DFT results

We ran PBE on beta-Sn3N4 (-1% biaxial strain in the (0001) plane) and found that its volume is 16.9 Å³/atom.
Measurements on Ta2CoO6 (P42/mnm) find an optical gap of 3.22 eV (taking the gap as direct, at an unstated temperature, by diffuse reflectance, on a powder). We ran PBEsol on trirutile Ta2CoO6 (spins ferromagnetic) and found that its calculated band gap is 0.17 eV.
We ran LDA on ordered Sn0.5Ge0.5Te [R-3m] (+0.8% biaxial strain in the (0001) plane) and found that its volume is 28.2 Å³/atom.
We ran PBEsol on Al3P2As [P3m1] (+0.75% biaxial strain in the (10-10) plane) and found that its lattice constant c is 9.669 Å, its density is 2.809 g/cm³, its mean distance to the nearest neighbour is 2.391 Å, its shortest distance from P to its first shell of neighbours is 2.381 Å, its longest distance from P to its first shell of neighbours is 2.396 Å and its strain normal to the (10-10) plane is -0.518 %.
We ran revPBE on Hf3ZrO8 [P-1] (remark: doubtful) and found that its hole mass (harmonic mean over directions) is 1.270 m_e.
When PtIrMoW [Pmm2] (+2% uniaxial strain along [001]) is calculated with PBE, the volume is 15.4 Å³/atom.
When ZnSiO3 [Ibam] is calculated with PBE, the hole mass (harmonic mean over directions) is 1.610 m_e.
We ran PBEsol on ordered Sc0.5In0.5N [P3m1] (remark: without LO-TO splitting) and found that its top optical phonon is 561 cm-1.
When InV4Sr3 [I4/mcm] is calculated with PBE, the lattice constant a is 8.613 Å and the lattice constant c is 12.71 Å.
We ran PBEsol on NiFeReTi [P4mm] and found that its density of states within about 0.2 eV of the Fermi level is 1.178 states/eV per atom, its mean Fermi velocity is 2.018 10⁵ m/s, its spin polarisation near the Fermi level is -2.94 % and its largest spin moment on one atom is 1.478 μB.
We ran HSE06 on a sheet of Sc2ZnSe4 and found that its electron affinity is 3.97 eV.
We ran PBE on MoHfPbO6 [F-43m] and found that its volume is 14.3 Å³/atom.
We ran vdW-DF-cx on RuHf3N4 [R-3m] and found that its energy of formation is -1.61 eV/atom.
We ran PBE on Li3PS2Se2 [Fmm2] and found that its lattice constant a is 9.013 Å, its lattice constant b is 9.185 Å, its lattice constant c is 8.461 Å, its density is 2.597 g/cm³, its mean distance to the nearest neighbour is 2.272 Å and its shortest distance from P to its first shell of neighbours is 2.069 Å.
When BaSrHfSnO6 [F-43m] is calculated with r2SCAN, the volume is 14.0 Å³/atom.
Experiment gives Se (P3121) a = 4.366, c = 4.954 Å (hexagonal A8). We ran r2SCAN+D3(BJ) on t-Se (remark: doubtful) and found that its lattice constant a is 4.316 Å.